Computed values

- N₃NaZr₂ (No. 164), H in an interstitial position: DFT-r2SCAN (remark: may include the filling of a band) H–host binding energy for a single guest atom -0.87 eV
- N₂NaW (No. 194), neutral N vacancy, at the N-rich extreme: DFT-r2SCAN formation energy -0.77 eV
- Y2Be2SiO7 (P21), site: Y1: r2SCAN+U ΔSCF ΔE_Stokes(Ce³⁺) 0.37 eV
- Al₄GeO₈ (No. 216): DFT-r2SCAN ρ_calc 4.12 g/cm3, E_hull (compound itself excluded from the hull) 243 meV atom⁻¹, cohesive energy (E_coh) 5.88 eV atom⁻¹ [observed: Al4GeO8 (phase not stated): density = 3.63 g/cm³]
- B₆Ba₄N₁₂Sr₅ (No. 215): DFT-r2SCAN computed E_gap 2.46 eV
- Nd3InSe6 (P21212): the study of doping limits (r2SCAN, against HSE06's band edges) p-type doping limit relative to the valence band maximum 0.01 eV, depth of the n-type pinning level below the bottom of the conduction band -0.26 eV
- Bi2Sb2Te7 (R-3m): r2SCAN+D4 volume per atom 33.7 Å3/atom
- LaO₄Pa (No. 166): DFT-r2SCAN computed E_gap 3.66 eV
- TiSi2-type titanium digermanide: r2SCAN+rVV10 shear modulus 95 GPa, Young's modulus E 228 GPa
- CGa₃Ta₂Zr₃ (No. 193): DFT-PBEsol bulk modulus B 160 GPa
- Bi₃Te₄ (No. 166): r2SCAN+D4 ρ_calc 7.75 g/cm3, E_hull (compound itself excluded from the hull) 70 meV atom⁻¹, D(EF) 0.47 per eV per atom
- Ge₇S₈Tl₂ (No. 14): vdW-DF3-opt2 exfoliation energy 20.8 meV/Å^2
- AsCuGa₂O₆ (No. 15): DFT-HSE06 computed direct gap Eg^dir 2.65 eV, computed Eg^SOC 2.64 eV, ρ_calc 3.15 g/cm3, E_hull (compound itself excluded from the hull) 24 meV atom⁻¹
- CoSb₂Ti₅ (No. 140), (100) facet: DFT-r2SCAN work function 4.01 eV
- GeLu₇Nb₇O₃₂W (No. 3): DFT-r2SCAN E_hull (compound itself excluded from the hull) 29 meV atom⁻¹
- HfN₃TiZr (No. 151): DFT-r2SCAN shear modulus 167 GPa, Young's modulus E 409 GPa
- BaIrLaO₃ScSi (No. 129): DFT-r2SCAN volume per atom 16.6 Å3/atom
- Mo₂Te₆W (No. 63): r2SCAN+rVV10 bulk modulus B 40 GPa
- N₄Si₂Sn (No. 148): DFT-HSE06 computed direct gap Eg^dir 4.12 eV, computed Eg^SOC 4.01 eV, ρ_calc 4.53 g/cm3, E_hull (compound itself excluded from the hull) 113 meV atom⁻¹
- CsSi₁₆Te₄Zr₂₂ (No. 65): DFT-r2SCAN volume per atom 21.1 Å3/atom
- BaCa2Pb4S7 (C2/m), carriers: holes: HSE06 with spin-orbit coupling where it matters, averaged at 300 K, over all directions HSE06 mean hole effective mass mh* 0.56 mₑ
- Ca2Cu3TaO6 (C2/m), element: O: r2SCAN, initial state alone average O 1s binding energy in the initial-state approximation 528.24 eV, span of 1s core-level energies over all oxygen sites without final-state effects 0.00 eV
- Mg₂NiPt₉ (No. 123), neutral Mg vacancy: DFT-r2SCAN vacancy-induced Δμ_tot 0.04 μB
- gadolinium pyrosilicate (No. 12): DFT-r2SCAN volume per atom 13.5 Å3/atom [observed: Gd2Si2O7 (P-1): volume = 12.29 Å³/atom (diffraction)]
- AuCs₂N₃ (No. 127), (101) facet: r2SCAN+rVV10 surface energy γ 0.33 J/m2
- NiO₂₄Sn₈Sr₇ (No. 99): r2SCANh formation energy per atom -2.33 eV atom⁻¹
- Sb₃Sc₆Te₆Tl₂ (No. 162), (0001) facet: DFT-r2SCAN work function 3.93 eV
- Ca2LuTaO6 (Pc): DFT-r2SCAN computed E_gap 4.96 eV
- IrScSr (No. 129), (001) facet: DFT-r2SCAN work function 2.65 eV
- NaLiHfZr3N6 (P3112): DFT-PBEsol bulk modulus B 179 GPa
- P₄Ta₃V (No. 194), (101̄0) facet: DFT-r2SCAN work function 4.72 eV
- Ru₃SbSc₄Sr (No. 129): DFT-r2SCAN bulk modulus B 83 GPa